revPBE+D3(BJ) run on rhombohedral Al2 As1 N1 (R3m, #160), keeping the Al2NP lattice finished: density of states within about 0.2 eV of the Fermi energy = 0.171 states/eV per atom, ⟨v_F⟩ = 5.143 10⁵ m/s
DFT-PBE run on rhombohedral Au1 Cu1 O2 (R-3m, #166), under 4 GPa pressure finished: density of states within about 0.2 eV of the Fermi energy = 0.766 states/eV per atom, ⟨v_F⟩ = 2.830 10⁵ m/s, spin polarization P close to the Fermi level = 10.16 %, max. atomic spin moment m_s = 0.554 μ_B
DFT (LDA) run on CsCl-type TmCd (Pm-3m) finished: density of states within about 0.2 eV of the Fermi energy = 5.297 states/eV per atom, ⟨v_F⟩ = 0.719 10⁵ m/s, spin polarization P close to the Fermi level = -88.13 %, max. atomic spin moment m_s = 1.227 μ_B
DFT (LDA) run on trigonal As2 Mn2 Sr1 (P-3m1, #164) (remark: not the ground state) finished: density of states within about 0.2 eV of the Fermi energy = 0.734 states/eV per atom, spin polarization P close to the Fermi level = 20.91 %, max. atomic spin moment m_s = 1.837 μ_B; vs experiment: As2 Mn2 Sr1 (trigonal CaAl2Si2-type, P-3m1): ordered moment = 3.6 μB (for Mn, neutron diffraction)
revPBE run on orthorhombic Cd1 Mg2 Pb1 (Pmm2, #25), (100) biaxial strain, ε = -3% (remark: doubtful: the k-mesh, or the interpolation on it, may be too coarse) finished: density of states within about 0.2 eV of the Fermi energy = 0.399 states/eV per atom, ⟨v_F⟩ = 9.376 10⁵ m/s
DFT-PBEsol run on tetragonal Nb1 Ru2 Ta1 (P4/mmm, #123), under biaxial strain of +1.6% in the (001) plane, other dimensions fixed finished: density of states within about 0.2 eV of the Fermi energy = 0.919 states/eV per atom, ⟨v_F⟩ = 3.660 10⁵ m/s, average in-plane normal stress (+ tensile, − compressive) = 8.364 GPa
WC run on PtPdCo2 (C2/m) finished: density of states within about 0.2 eV of the Fermi energy = 1.052 states/eV per atom, ⟨v_F⟩ = 3.249 10⁵ m/s, spin polarization P close to the Fermi level = -68.83 %, max. atomic spin moment m_s = 1.953 μ_B
DFT-PBEsol run on tetragonal Co6 In1 N2 Sc1 (P4/mmm, #123) finished: density of states within about 0.2 eV of the Fermi energy = 0.652 states/eV per atom, spin polarization P close to the Fermi level = -19.19 %, max. atomic spin moment m_s = 0.911 μ_B
DFT-r2SCAN run on D0a NbNi3 finished: density of states within about 0.2 eV of the Fermi energy = 0.622 states/eV per atom
DFT-r2SCAN run on tetragonal Nb1 O6 Sr2 Ti1 (P4/mmm, #123), (001) biaxial strain, ε = -3% finished: density of states within about 0.2 eV of the Fermi energy = 0.193 states/eV per atom
DFT-r2SCAN run on cubic Co1 Ni1 V6 (Pm-3, #200), +3% strain applied along the [001] axis finished: density of states within about 0.2 eV of the Fermi energy = 1.007 states/eV per atom, E_strain = 11.78 meV/atom, uniaxial stress (tension positive) = 10.15 GPa
DFT-PBEsol run on hexagonal Au1 Ga1 Hf1 (P-6m2, #187) finished: density of states within about 0.2 eV of the Fermi energy = 0.503 states/eV per atom
DFT-PBE run on monoclinic Co1 Cr1 Si2 (P2_1, #4), +6.75% shear, axes [001] and [010] finished: density of states within about 0.2 eV of the Fermi energy = 0.729 states/eV per atom, spin polarization P close to the Fermi level = -9.65 %, max. atomic spin moment m_s = 0.453 μ_B, E_strain = 17.68 meV/atom, τ = 7.138 GPa
DFT-PBEsol run on hexagonal Hf1 N2 W1 (P-6m2, #187) finished: density of states within about 0.2 eV of the Fermi energy = 0.184 states/eV per atom, ⟨v_F⟩ = 2.836 10⁵ m/s
SCAN run on rhombohedral Al2 O6 Sc1 Ti1 (R3, #146) finished: density of states within about 0.2 eV of the Fermi energy = 0.441 states/eV per atom, spin polarization P close to the Fermi level = 100 %, max. atomic spin moment m_s = 0.885 μ_B
LAK run on tetragonal Al2 Mg1 O6 Pb1 (P4/mmm, #123), under 1.5 GPa pressure finished: density of states within about 0.2 eV of the Fermi energy = 0.634 states/eV per atom